Measurements on unstrained Pt (Fm-3m) find a volume of 15.09 Å³/atom (diffraction). With PBEsol, we obtain for Pt (R-3m) (+1% biaxial strain in the (0001) plane) a volume of 15.2 A^3/atom.
As measured, unstrained VPd3 (I4/mmm) has a volume of 14.34 Å³/atom (diffraction). With SevenNet-0 (machine-learned potential), we obtain for VPd3 (P6_3/mmc) (under biaxial strain of -0.75% in the (0001) plane) a volume of 14.7 A^3/atom.
With PBEsol, we obtain for Y5Rh2O12 (C2/m) (at 16 GPa) (remark: doubtful) a volume of 11.8 A^3/atom.
With PBEsol, we obtain for Hg4ZnSeTe4 (R3m) a volume of 32.1 A^3/atom.
Calculations on BeZnSi2As4 (I-4) with r2SCAN yield a volume of 20.2 A^3/atom.
As measured, Li2O (Fm-3m) has a volume of 8.22 Å³/atom (diffraction). With SevenNet-l3i5 (machine-learned potential), we obtain for Li2O (P4_2/mnm) a volume of 9.8 A^3/atom.
In experiments on CsAgO (I4/mmm), the volume is 26.96 Å³/atom (diffraction). Calculations on CsAgO (I4/mmm) with HSE06 yield a volume of 27.8 A^3/atom.
With optB86b-vdW, we obtain for TaW3S7Te (P3m1) a volume of 19.1 A^3/atom.
With OFR2, we obtain for NpAu2Ge2 (I4/mmm) (remark: not the ground state) a volume of 19.6 A^3/atom.
Calculations on NbNiPt (Pma2) with SOGGA yield a volume of 14.2 A^3/atom.
With PBEsol, we obtain for PbV2O6 (Pmma) a volume of 11.8 A^3/atom.
With PBEsol, we obtain for Mg3CdZn3O7 (R3m) a volume of 12.4 A^3/atom.
Calculations on Pb2ErNbO6 (Fm-3m) with MACE-MPA-0 (machine-learned potential) yield a volume of 14.9 A^3/atom.
Calculations on InSbO2 (R-3m) with MS0 yield a volume of 16.1 A^3/atom.
Calculations on Mn2Ga2AlIn (Cm) with PET-OMat-S (machine-learned potential) yield a volume of 17.3 A^3/atom.
With PET-OMat-S+D3(BJ) (machine-learned potential), we obtain for HfSn2SSe5 (P3m1) (uniaxially strained by -0.75% along [1-100]) a volume of 24.8 A^3/atom.